How well do first-principles methods describe La21Mn8Sn7C12 (Fm-3m)?

Volume
- calculated, r2SCAN: 24.02 Å³/atom
- experiment: 24.45 Å³/atom (295 K, diffraction)